We ran r²SCAN on AgF₂ (No. 64) and found that its ρ_calc is 5.77 g cm⁻³. When AgF2 (Pbca) is measured, the density is 5.942 g/cm³ (293 K).
We ran r²SCAN on Ga₈IrNp₂ (No. 123) and found that its ρ_calc is 9.92 g cm⁻³, its atomisation energy per atom is 4.02 eV atom⁻¹ and its density of states at the Fermi level is 0.361 per eV per atom.
We ran PBE0 on SrLa2Ga2O7 (I4mm) and found that its enthalpy of formation is -2.82 eV atom⁻¹.
When Rb4PdC16Br6 (Cm) is calculated with r2SCAN+rVV10, the shear modulus G is 35 GPa and the Young's modulus of elasticity is 86 GPa.
When Ag₅Ba₂LaS₆ (No. 12) is calculated with HSE06, the calculated Eg (direct) is 2.39 eV.
We ran r2SCAN+U on NiCrF6 (R-3) and found that its maximum local magnetic moment is 1.77 μ_B, its saturation magnetic polarisation Js is 0.00 T and its FM stabilisation energy against the most favourable competing order is -14 meV per magnetic atom.
We ran HSE06 on AgORb (No. 139) and found that its calculated Eg (direct) is 2.85 eV.
When V₄Zn₅ (No. 139) is calculated with PBE, the K0 is 126 GPa.
When GaInO₄Zn (No. 160) is calculated with r2SCAN+rVV10, the enthalpy of formation is -1.93 eV atom⁻¹.
We ran HSE06 on CaP₂Zn₂ (No. 164) and found that its volume per atom is 19.3 Å³ per atom. Experimentally, it has a volume of 19.31 Å³/atom (diffraction).
When Ir₂Pt₂ScTa₃ (No. 47) is calculated with PBE, the ρ_calc is 17.20 g cm⁻³, the E_compound − E_competing phases is 123 meV atom⁻¹, the atomisation energy per atom is 7.43 eV atom⁻¹ and the density of states at the Fermi level is 0.71 per eV per atom.
When Ag₂Ba₂Pd₁₅ (No. 166) is calculated with r²SCAN, the K0 is 121 GPa.
When CdLu₂S₄ (No. 227) is calculated with HSE06, the calculated band gap Eg is 2.14 eV. Experiment gives it a band gap of 2.5 eV (powder, 300 K, optical).
We ran r2SCAN+rVV10 on cinnabar-type HgSe (No. 154) and found that its volume per atom is 26.1 Å³ per atom. In the lab, HgSe (F-43m) shows a volume of 28.15 Å³/atom (diffraction).
When Re₄TaV₃ (No. 229) is calculated with r²SCAN, the enthalpy of formation is -0.41 eV atom⁻¹.
When As₂Se₂Te (No. 8) is calculated with r2SCAN+D4, the ρ_calc is 4.90 g cm⁻³ and the E_compound − E_competing phases is 50 meV atom⁻¹.
When B₂BaO₄ (No. 148) is calculated with r²SCAN, the electronic dielectric permittivity εel (r2SCAN meta-GGA) is 2.61.
When GdGaO3 (Pnma) is calculated with r²SCAN, the magnetic moment is 0.00 μB per atom.
We ran r²SCAN on MnO₆Sr₂Tc (No. 148) and found that its maximum local magnetic moment is 2.33 μ_B, its saturation magnetic polarisation Js is 0.01 T, its abs((N_↑ − N_↓)/(N_↑ + N_↓)) at EF is 36 % and its FM stabilisation energy against the most favourable competing order is -172 meV per magnetic atom.
When C₅Ta₄U (No. 87) is calculated with r²SCAN, the volume per atom is 11.9 Å³ per atom.
When Th3Pt4Sb4 (I-42m) is calculated with r²SCAN, the volume per atom is 27.7 Å³ per atom.
We ran r²SCAN on Ac₂MgO₆Pb (No. 14) and found that its magnetic moment is 0.00 μB per atom.
We ran r²SCAN on CuLuSi (No. 187) and found that its ρ_calc is 8.52 g cm⁻³, its E_compound − E_competing phases is 32 meV atom⁻¹, its atomisation energy per atom is 4.95 eV atom⁻¹ and its density of states at the Fermi level is 0.43 per eV per atom.
When As₃Ca₇ (No. 186) is calculated with PBE, the maximum local magnetic moment is 0.12 μ_B, the saturation magnetic polarisation Js is 0.12 T and the FM stabilisation energy against the most favourable competing order is 25 meV per magnetic atom.